With DFT-HSE06, we obtain for tetragonal FeCuSrB2 (I-4m2) (remark: doubtful; without LO-TO splitting) a highest zone-center phonon frequency of 569 cm-1. Calculations on Zn6S3Se2Te (P-4m2) with DFT-r2SCAN yield a lowest optical phonon at the zone centre (negative if imaginary) of 46.16 cm⁻¹, a mean lattice thermal conductivity at 300 K of 13.00 W/(m K), a lattice thermal conductivity across the c axis at 300 K of 14.44 W/(m K), a lattice thermal conductivity along the c axis at 300 K of 10.11 W/(m K) and a mean lattice thermal conductivity at 300 K with a single isotope of each element of 13.54 W/(m K). Calculations on hexagonal Nb4B2SnTe (P-6m2) (+1.2% [11-20] uniaxial strain) with MACE-MPA-0 (machine-learned potential) yield a volume of 16.5 Å³/atom. With PET-MAD-S 1.6 (machine-learned potential), we obtain for hexagonal Zn2CuAl (P63/mmc) a volume of 14.4 Å³/atom. With PET-OMat-S (machine-learned potential), we obtain for monoclinic GaIn3As2Sb2 (C2/m) a bulk modulus of 50 GPa. With DFT-r2SCAN, we obtain for Sc4InAlN6 (C2/m) a mean electron effective mass of 0.43 m_e. Calculations on MgHgZnSe3 (P3m1) (-3% biaxial strain in the (11-20) plane) with r2SCAN+D4 yield an energy relative to the unstrained cell of 12.11 meV/atom and a mean in-plane stress, positive in tension of -2.445 GPa. With DFT-HSE06, we obtain for trigonal Hf2MoC3 (P3m1) a lowest optical phonon at the zone centre (negative if imaginary) of 58.95 cm⁻¹. Calculations on LaYW2N6 (Amm2) with DFT-r2SCAN yield a volume of 14.5 Å³/atom. With B1WC, we obtain for rhombohedral Mg3CdSTe3 (R3m) a volume of 30.3 Å³/atom. With DFT-HSE06, we obtain for tetragonal ZnInY4 (P4/mmm) (remark: without LO-TO splitting) a highest zone-center phonon frequency of 144 cm-1. Calculations on trigonal ordered Ga0.125Al0.875P (P3m1) with DFT-HSE06 yield a computed band gap of 2.50 eV. Calculations on monoclinic WLuMgCaO6 (Cm) with SevenNet-0 (machine-learned potential) yield a volume of 12.6 Å³/atom. With PET-OMat-S (machine-learned potential), we obtain for rhombohedral Ge4C (R3m) a lowest optical phonon at the zone centre (negative if imaginary) of 48.03 cm⁻¹. Calculations on tetragonal Bi2TlIn (I-42d) with DFT-HSE06 yield a formation energy of 0.05 eV/atom. With AM05, we obtain for cubic Ru4CrV3 (Im-3m) a volume of 13.0 Å³/atom. With DFT-r2SCAN, we obtain for tetragonal BeSiSb2 (I-42d) a density of 4.719 g/cm³, a mean distance to the nearest neighbour of 2.488 Å, a lattice constant a of 5.824 Å, a lattice constant c of 11.65 Å and a mean distance from the Sb site to its 4 nearest neighbours of 2.524 Å. Calculations on tetragonal ordered GaP0.2As0.8 (I-4m2) with DFT-r2SCAN yield a density of 5.076 g/cm³, a mean distance to the nearest neighbour of 2.429 Å, a lattice constant a of 3.979 Å, a lattice constant c of 28.07 Å and a mean distance from the Ga site to its 4 nearest neighbours of 2.435 Å. Calculations on tetragonal Ta2Ge (I4/mmm) with DFT-PBEsol yield a lowest optical phonon at the zone centre (negative if imaginary) of 165.2 cm⁻¹. Calculations on trigonal Ru2BaO6 (P-31m) with LAK yield a density of states within about 0.4 eV of the Fermi level of 0.595 states/eV per atom. With rev-vdW-DF2, we obtain for LiScNiSi (F-43m) a volume of 13.1 Å³/atom. Calculations on tetragonal TiPbO3 with PET-OMAD-S (machine-learned potential) yield a volume of 12.6 Å³/atom. In experiments on it, the volume is 12.68 Å³/atom (298 K, diffraction). Calculations on rhombohedral MgSrSe2 (R3m) with DFT-PBEsol yield an elastic constant C13 of 26.62 GPa, an elastic constant C33 of 121.3 GPa, an elastic constant C44 of 28.68 GPa, a Poisson's ratio (Hill average) of 0.267, a longitudinal speed of sound in a polycrystal of 4.501 km/s and a transverse speed of sound in a polycrystal of 2.538 km/s. Calculations on tetragonal ordered Sn0.5Si0.5Se2 (I-4) with DFT-r2SCAN yield a volume of 29.5 Å³/atom. Calculations on trigonal Mg2SiO4 (P-3m1) with HSE06+BSE yield a refractive index at 589 nm with excitons of 1.751. Measurements on Mg2SiO4 (forsterite) find a refractive index of 1.67 (at 589 nm, single value for birefringent crystal). Calculations on orthorhombic Hg3MgSe3Te (Pmm2) with DFT-r2SCAN yield a volume of 30.1 Å³/atom. With MEAM (force field), we obtain for CoPt8 (I4/mmm) (+0.75% biaxial strain in the (001) plane) (remark: without LO-TO splitting) a highest zone-center phonon frequency of 181 cm-1. With DFT (LDA), we obtain for cubic AuNaTe (F-43m) a formation energy of -0.48 eV/atom. Calculations on cubic BNbO4 (F-43m) with DD-PBE0 yield a computed band gap of 8.02 eV. With DFT (LDA), we obtain for Cd3ZnIn2 (P4/mmm) a volume of 20.8 Å³/atom. Calculations on LaYO2 (R-3m) with DFT-r2SCAN yield a lowest optical phonon at the zone centre (negative if imaginary) of 97.10 cm⁻¹. Calculations on tetragonal Ir2HfSc (I4/mmm) with DFT-PBEsol yield a density of states within about 0.2 eV of the Fermi level of 0.463 states/eV per atom, a mean Fermi velocity of 5.416 10⁵ m/s, a shear modulus (Hill average) of 75.72 GPa, a Young's modulus (Hill average) of 202.1 GPa, an elastic constant C11 of 286.8 GPa and an elastic constant C12 of 142.2 GPa.